DFT results

According to DFT (r2SCAN), Sc₄SiS₃ (space group I4/mmm) has a theoretical band-gap energy of 0.0 eV.
At the DFT (r2SCAN) level, Sc₂V₃O₈ (space group C2/m) shows a theoretical band-gap energy of 0.7 eV.
At the r2SCANh level, ZrGeO4 (space group I41/a) shows a theoretical band-gap energy of 5.6 eV.
According to hybrid DFT (HSE06), SnV₂O₇ (space group Pa3̄) has a theoretical band-gap energy of 4.3 eV.
At the hybrid DFT (HSE06) level, Fe₈O₉ (space group P1) shows a theoretical band-gap energy of 1.6 eV.
At the hybrid DFT (HSE06) level, Ag2CdSiS4 (space group Pmn21) shows a theoretical band-gap energy of 2.2 eV. Experimentally, it has a band gap of 2.56 eV (powder, diffuse reflectance).
At the hybrid DFT (HSE06) level, PbSb2O6-type CaSb2O6 (space group P-31m) shows a theoretical band-gap energy of 4.8 eV. As measured, it has a band gap of 5.0 eV (powder, optical).
At the r2SCAN+rVV10 level, Bi3SbS6 (space group P21/m) shows a theoretical band-gap energy of 1.5 eV.
According to hybrid DFT (HSE06), BaP₃ (space group C2/m) has a theoretical band-gap energy of 1.2 eV.
According to hybrid DFT (HSE06), NaSb3O4I2 (space group Amm2) has a theoretical band-gap energy of 2.1 eV.
According to GW (G0W0@HSE06), Mg₂ZnSe₂S (space group Cmc2₁) has a theoretical band-gap energy of 4.5 eV.
At the DFT (r2SCAN) level, BaTi(PO₄)₂ (space group P3̄m1) shows a theoretical band-gap energy of 2.8 eV. In experiments on BaTi(PO4)2 (phase not stated), the band gap is 3.8 eV (298 K).
At the hybrid DFT (HSE06) level, LiTl2GaF6 (space group Fm-3m) shows a theoretical band-gap energy of 5.4 eV.
According to hybrid DFT (HSE06), BaW₂O₆ (space group Cmcm) has a theoretical band-gap energy of 0.0 eV.
According to hybrid DFT (HSE06), Ag₂CdSiTeS₃ (space group Cm) has a theoretical band-gap energy of 1.5 eV.
At the r2SCANh level, indium nitride (InN) shows a theoretical band-gap energy of 0.6 eV. When it is measured, the band gap is 0.7 eV (wurtzite, 298 K, approximate).
According to hybrid DFT (HSE06), Tl2ThTe3 (space group C2/m) has a theoretical band-gap energy of 1.8 eV.
According to DFT (r2SCAN), Sr2Ta5O9 (space group P4/mmm) has a theoretical band-gap energy of 0.0 eV.
At the DFT (r2SCAN) level, Fe₆SiB₂ (space group Immm) shows a theoretical band-gap energy of 0.0 eV.
At the hybrid DFT (HSE06) level, Zr₃GeO₈ (space group I4̄2m) shows a theoretical band-gap energy of 5.7 eV.
According to DFT (r2SCAN), L21 Cu₂MnIn has a theoretical band-gap energy of 0.0 eV.
At the hybrid DFT (HSE06) level, alpha-gallium oxide shows a theoretical band-gap energy of 4.6 eV. When Ga2O3 (R-3c) is measured, the band gap is 5.1 eV (α, corundum).
According to hybrid DFT (HSE06), anti-bixbyite calcium nitride has a theoretical band-gap energy of 2.0 eV. When it is measured, the band gap is 1.55 eV (α, anti-bixbyite).
According to DFT (r2SCAN), Ca4Bi2O (space group I4/mmm) has a theoretical band-gap energy of 1.2 eV.